CoRhNi6Cu6 [Pm, no. 6]
functional: PBEsol
density ρ: 9.553 g/cc
⟨dNN⟩: 2.469 Å
cell length a: 4.322 Å
lattice parameter b: 2.513 Å
c-axis lattice parameter: 14.41 Å
interaxial angle β in the conventional cell: 96.05 degrees

Zr5TaRu8Al2 [P2/m, no. 10]
functional: r²SCAN
density ρ: 9.632 g/cc
⟨dNN⟩: 2.709 Å
cell length a: 7.804 Å
lattice parameter b: 4.501 Å
c-axis lattice parameter: 7.807 Å
interaxial angle β in the conventional cell: 109.5 degrees

LaAlO3 [Imma, no. 74]
functional: PBEsol
density ρ: 6.580 g/cc
⟨dNN⟩: 2.010 Å
cell length a: 5.340 Å
lattice parameter b: 7.540 Å
c-axis lattice parameter: 5.363 Å
average distance from Al to its 6 nearest neighbors: 1.900 Å
expt.: LaAlO3 (pseudocubic perovskite, R-3c): density = 6.51 g/cm³ (single crystal, 298 K)

CsKMnCl4Br2 [I-4m2, no. 119]
functional: PBEsol
density ρ: 3.462 g/cc
⟨dNN⟩: 2.584 Å
cell length a: 7.176 Å
c-axis lattice parameter: 9.845 Å
average distance from K to its 12 nearest neighbors: 3.560 Å
average distance from Cs to its 12 nearest neighbors: 3.560 Å

Fe3C [Pnma, no. 62]
functional: PBEsol
density ρ: 8.254 g/cc
⟨dNN⟩: 1.948 Å
cell length a: 4.950 Å
lattice parameter b: 6.669 Å
c-axis lattice parameter: 4.377 Å
average distance from Fe to its 2 nearest neighbors: 1.960 Å
expt.: density = 7694 kg/m³ (298 K), a = 5.085, b = 6.737, c = 4.514 Å (40 K, diffraction, on the paper's own axes)

GdYCuO4 [Cmcm, no. 63]
functional: PBEsol
density ρ: 7.216 g/cc
⟨dNN⟩: 2.099 Å
cell length a: 5.428 Å
lattice parameter b: 11.68 Å
c-axis lattice parameter: 5.428 Å
average distance from Gd to its 4 nearest neighbors: 2.257 Å

In4AgAu3As8 [P-1, no. 2]
functional: PBEsol
density ρ: 8.441 g/cc
⟨dNN⟩: 2.581 Å
cell length a: 6.337 Å
lattice parameter b: 7.990 Å
c-axis lattice parameter: 8.361 Å
average distance from Au to its 6 nearest neighbors: 2.714 Å

GdY3Sc4O12 [Pm]
functional: PBEsol
density ρ: 5.454 g/cc
⟨dNN⟩: 2.108 Å
cell length a: 5.404 Å
lattice parameter b: 7.876 Å
c-axis lattice parameter: 5.692 Å
interaxial angle β in the conventional cell: 90.01 degrees

Ba2SrZn3O6 [C2]
functional: HSE06
density ρ: 5.567 g/cc
⟨dNN⟩: 2.091 Å
cell length a: 10.07 Å
lattice parameter b: 5.837 Å
c-axis lattice parameter: 6.640 Å
interaxial angle β in the conventional cell: 91.20 degrees

TiFe2Zn20 [Fd-3m, no. 227]
functional: r²SCAN
density ρ: 7.656 g/cc
⟨dNN⟩: 2.538 Å
cell length a: 13.65 Å
average distance from Ti to its 16 nearest neighbors: 2.985 Å

Cu2HgGeTeS3 [Cm, no. 8]
functional: r²SCAN
density ρ: 5.906 g/cc
⟨dNN⟩: 2.353 Å
cell length a: 8.058 Å
lattice parameter b: 8.016 Å
c-axis lattice parameter: 6.687 Å
interaxial angle β in the conventional cell: 125.7 degrees

PbGe3Si4C4Sn4 [C2, no. 5]
functional: r²SCAN
density ρ: 5.893 g/cc
⟨dNN⟩: 2.149 Å
cell length a: 7.523 Å
lattice parameter b: 10.49 Å
c-axis lattice parameter: 7.581 Å
interaxial angle β in the conventional cell: 92.30 degrees

KV2Br2Cl4 [C2]
functional: r²SCAN
density ρ: 2.923 g/cc
⟨dNN⟩: 2.532 Å
cell length a: 6.538 Å
lattice parameter b: 11.00 Å
c-axis lattice parameter: 7.004 Å
interaxial angle β in the conventional cell: 93.54 degrees

PdAu2In3Sn [P-1, no. 2]
functional: PBEsol
density ρ: 10.50 g/cc
⟨dNN⟩: 2.728 Å
cell length a: 7.005 Å
lattice parameter b: 7.078 Å
c-axis lattice parameter: 7.628 Å
average distance from Sn to its 5 nearest neighbors: 2.802 Å

Pt4Bi3SbAs4 [R3, no. 146]
functional: r²SCAN
density ρ: 11.81 g/cc
⟨dNN⟩: 2.593 Å
cell length a: 8.941 Å
c-axis lattice parameter: 11.15 Å
average distance from Sb to its 4 nearest neighbors: 2.680 Å
average distance from Bi to its 4 nearest neighbors: 2.748 Å

AsP2S6 [P-31m, no. 162]
functional: r2SCAN+D3(BJ)
density ρ: 3.226 g/cc
⟨dNN⟩: 2.322 Å
cell length a: 5.766 Å
c-axis lattice parameter: 5.885 Å
average distance from As to its 6 nearest neighbors: 2.498 Å
average distance from P to its 6 nearest neighbors: 2.300 Å

NbV2Ir5 [Amm2, no. 38]
functional: r²SCAN
density ρ: 16.80 g/cc
⟨dNN⟩: 2.682 Å
cell length a: 4.405 Å
lattice parameter b: 5.492 Å
c-axis lattice parameter: 9.444 Å
average distance from V to its 12 nearest neighbors: 2.720 Å

Mg8Ru4Al3In [Imm2, no. 44]
functional: r²SCAN
density ρ: 4.599 g/cc
⟨dNN⟩: 2.660 Å
cell length a: 4.386 Å
lattice parameter b: 17.08 Å
c-axis lattice parameter: 7.658 Å
average distance from In to its 3 nearest neighbors: 2.633 Å

Y6Ni6AlGa2 [Immm, no. 71]
functional: r²SCAN
density ρ: 6.312 g/cc
⟨dNN⟩: 2.642 Å
cell length a: 5.349 Å
lattice parameter b: 8.267 Å
c-axis lattice parameter: 12.52 Å
average distance from Ga to its 4 nearest neighbors: 2.536 Å

Mg2ZnCdS4 [Cm, no. 8]
functional: PBEsol
density ρ: 3.316 g/cc
⟨dNN⟩: 2.393 Å
cell length a: 13.22 Å
lattice parameter b: 3.970 Å
c-axis lattice parameter: 6.873 Å
interaxial angle β in the conventional cell: 100.1 degrees

ZnCd5SnO8 [Immm]
functional: HSE06
density ρ: 7.229 g/cc
⟨dNN⟩: 2.164 Å
cell length a: 6.561 Å
lattice parameter b: 6.620 Å
c-axis lattice parameter: 9.247 Å
average distance from Cd to its 6 nearest neighbors: 2.351 Å

Ti2ZrCoRh2 [I4mm]
functional: PBEsol
density ρ: 8.460 g/cc
⟨dNN⟩: 2.601 Å
cell length a: 4.215 Å
c-axis lattice parameter: 19.97 Å
average distance from Co to its 4 nearest neighbors: 2.539 Å
average distance from Rh to its 4 nearest neighbors: 2.575 Å

Hf7NbIn4 [Cm, no. 8]
functional: r²SCAN
density ρ: 11.68 g/cc
⟨dNN⟩: 3.011 Å
cell length a: 8.152 Å
lattice parameter b: 8.921 Å
c-axis lattice parameter: 7.335 Å
interaxial angle β in the conventional cell: 106.1 degrees

NiSe5SF2 [P1]
functional: rev-vdW-DF2
density ρ: 4.607 g/cc
⟨dNN⟩: 2.119 Å
lattice parameter b: 7.004 Å
c-axis lattice parameter: 7.267 Å
average distance from S to its 2 nearest neighbors: 2.246 Å
average distance from Se to its 2 nearest neighbors: 2.367 Å